Computed values

We ran DFT-HSE06 on AlAs3In3Sb in Pmm2, No. 25 (P = 2 GPa) (remark: without LO-TO splitting) and found that its top zone-centre optical mode is 350 1/cm.

We ran MACE-MPA-0 (machine-learned potential) on Ta8MnMo intermetallic in P-1, No. 2 (remark: without LO-TO splitting) and found that its top zone-centre optical mode is 230 1/cm.

We ran DFT-PBEsol on Al5AsP2Sb2 in R3m, No. 160 (remark: without LO-TO splitting) and found that its top zone-centre optical mode is 433 1/cm.

When Mg2Se3TeZn2 in C2, No. 5 (same cell size and shape as Cd2Zn2Se3Te) is calculated with MACE-MPA-0 (machine-learned potential) (remark: without LO-TO splitting), the top zone-centre optical mode is 240 1/cm.

We ran rVV10 on ordered InTe0.5Se0.5 in Cm, No. 8 (ε_[010] = +2%, uniaxial) (remark: doubtful: it relaxed to a cell whose proportions differ from the given one's by over 8%; without LO-TO splitting) and found that its top zone-centre optical mode is 185 1/cm.

We ran DFT-PBEsol on Ca4Zn intermetallic in I4/m, No. 87 (remark: without LO-TO splitting) and found that its top zone-centre optical mode is 175 1/cm.

When Pb4CGe3 in P-4m2 (-3% biaxial strain in the (001) plane) is calculated with DFT-r2SCAN (remark: without LO-TO splitting), the top zone-centre optical mode is 408 1/cm.

When Sn5SSe2Te2 in R3m is calculated with PET-OMAD-S (machine-learned potential) (remark: without LO-TO splitting), the top zone-centre optical mode is 188 1/cm.

We ran DFT-HSE06 on TiV4W intermetallic in F-43m, No. 216 (remark: without LO-TO splitting) and found that its top zone-centre optical mode is 356 1/cm.

When wurtzite SZn (shear strain of +4.5% between the [1-100] and [0001] directions) is calculated with DFT-r2SCAN (remark: without LO-TO splitting), the top zone-centre optical mode is 339 1/cm. Measurements on unstrained SZn (F-43m) find a highest zone-centre phonon of 277 cm⁻¹ (Raman scattering at room temperature).

When CGeSi6 in Cm, No. 8 is calculated with DFT-r2SCAN (remark: without LO-TO splitting), the top zone-centre optical mode is 728 1/cm.

When silver tin cadmium chloride (Ag2SnCdCl6) in R3, No. 146 is calculated with DFT-PBEsol (remark: without LO-TO splitting), the top zone-centre optical mode is 241 1/cm.

When Ca2Co2BSi in Immm (-3% biaxial strain in the (100) plane, other dimensions held) is calculated with DFT-PBEsol (remark: without LO-TO splitting), the top zone-centre optical mode is 915 1/cm.

When AsIrTe in P213, No. 198 is calculated with DFT-PBEsol (remark: without LO-TO splitting), the top zone-centre optical mode is 249 1/cm.

We ran DFT-PBEsol on magnesium copper aluminum selenide (Mg2CuAlSe4) in I-42m, No. 121 (+3% equibiaxial strain in (100)) (remark: without LO-TO splitting) and found that its top zone-centre optical mode is 340 1/cm.

When Ni4ScSr2YZn2 in C222, No. 21 is calculated with DFT-r2SCAN (remark: without LO-TO splitting), the top zone-centre optical mode is 216 1/cm.

We ran DFT-PBEsol on InAl3N3As in Pm (at 8 GPa) (remark: without LO-TO splitting) and found that its top zone-centre optical mode is 746 1/cm.

We ran DFT-PBEsol on barium cadmium titanium selenide (BaCdTiSe4) in P4/nbm, No. 125 (remark: without LO-TO splitting) and found that its top zone-centre optical mode is 340 1/cm.

When anti-Ruddlesden–Popper As2Ca4O in I4/mmm, No. 139 is calculated with PET-OMAD-S (machine-learned potential) (remark: without LO-TO splitting), the top zone-centre optical mode is 428 1/cm.

We ran MACE-MPA-0 (machine-learned potential) on Cd6HfO8 in Fm-3m (on the lattice of Ca6HfO8) (remark: without LO-TO splitting) and found that its top zone-centre optical mode is 566 1/cm.

When lanthanum yttrium oxide (La3YO) in Pm-3m, No. 221 (P = 1 GPa) is calculated with DFT-HSE06 (remark: without LO-TO splitting), the top zone-centre optical mode is 274 1/cm.

We ran DFT-PBEsol on MgTe in Fm-3m (+3% biaxial strain in the (111) plane) (remark: without LO-TO splitting) and found that its top zone-centre optical mode is 135 1/cm. Measurements on unstrained MgTe (phase not stated) find a zone-centre TO phonon of 235 cm⁻¹ (300 K, Raman spectroscopy).

When ordered Cd0.4Hg0.6Te in R3m, No. 160 (-2% equibiaxial strain in (0001)) is calculated with SevenNet-l3i5 (machine-learned potential) (remark: without LO-TO splitting), the top zone-centre optical mode is 141 1/cm.

We ran DFT-r2SCAN on lithium cadmium tin sulfide (Li2CdSnS4) in I-42m, No. 121 (+1.5% equibiaxial strain in (001)) (remark: without LO-TO splitting) and found that its top zone-centre optical mode is 372 1/cm.